Within LDA, CdGa$_{2}$PbAs$_{4}$ in No. 121 is found to have a c$_{44}$ of 41.68 GPa, a ν$_{H}$ of 0.283, a longitudinal sound speed in the polycrystalline material of 4.090 km s⁻¹, a v$_{t}$ (polycrystal) of 2.250 km s⁻¹ and a Debye temperature from elastic constants of 255.0 K.
TiTe2 in Cm was studied in SCAN+rVV10, where its volume equals 27.9 Å³ per atom. Experiment gives TiTe2 (P-3m1) a volume of 26.76 Å³/atom (diffraction).
Within SevenNet-l3i5 (machine-learned potential), Rh$_{2}$Ni$_{3}$ in No. 71 ((100)-plane biaxial strain: -1.5%, cell clamped out of plane) (remark: without LO-TO splitting) is found to have an ω$_{max}$(Γ) of 255 cm⁻¹.
Within MACE-MPA-0 (machine-learned potential), Ti$_{2}$PdAl$_{3}$ in No. 166 is found to have a formation energy of -0.57 eV/atom.
SrLa$_{2}$S$_{2}$F$_{4}$ in No. 139 (biaxial ε$_{∥}$ = -0.5%, (001) plane) was studied in HSE06, where its theoretical minimum direct band gap equals 2.680 eV, its strain energy equals 0.440 meV per atom and its direction-averaged in-plane stress σ$_{ip}$ (positive for tension) equals -0.784 GPa.
wurtzite GaN in P63mc (+3% shear strain between [0001] and [1-100]) was studied in PET-OMAD-S (machine-learned potential), where its average lattice thermal conductivity at 300 K equals 202.8 W/(m·K), its lattice thermal conductivity perpendicular to the c axis at 300 K equals 203.7 W/(m·K), its lattice thermal conductivity in the c direction at 300 K equals 201.1 W/(m·K) and its orientation-averaged phonon thermal conductivity at 300 K for isotopically pure material equals 266.4 W/(m·K). Experiment gives GaN (P63mc) a thermal conductivity of 2 W/(cm K) (single crystal, 1e+18 carriers per cm³, in the basal plane, 298 K, n-type, laser flash). Experiment gives unstrained GaN (P63mc) a thermal conductivity of 2 W/(cm K) (300 K) and a thermal conductivity of 200 W/(m K) (along c).
Ta4Mo in I4/m was studied in HSEsol, where its theoretical band gap equals 0.00 eV.
Al3B2P3Sb2 in R3m was studied in r²SCAN, where its volume equals 19.8 Å³ per atom.